First-principles data

r²SCAN gives Ti₁₀Mo₇Al₄₇ in #47 a volume of 15.3 Å³ per atom.
r2SCAN+rVV10 predicts that Ba₂Bi₂O₅ in #147 has a volume of 27.1 Å³ per atom.
r2SCAN+rVV10 gives PtTe in #129 a volume of 22.5 Å³ per atom. Experimentally, PtTe (P63/mmc) has a volume of 19.93 Å³/atom (diffraction).
r2SCAN+rVV10 predicts that CsTi₃PbBi₃ in #166 has a volume of 28.3 Å³ per atom.
r²SCAN predicts that AcFe₃ in #11 has a volume of 19.2 Å³ per atom.
r2SCAN+rVV10 gives Be₄AlC₂N in #156 a volume of 7.7 Å³ per atom.
r²SCAN gives MoGa₃Al in #166 a volume of 19.9 Å³ per atom.
vdW-DF-cx predicts that selenious anhydride (SeO₂) in #33 has a volume of 15.6 Å³ per atom. Experiment gives SeO2 (P42/mbc) a volume of 14.75 Å³/atom (286 K, diffraction).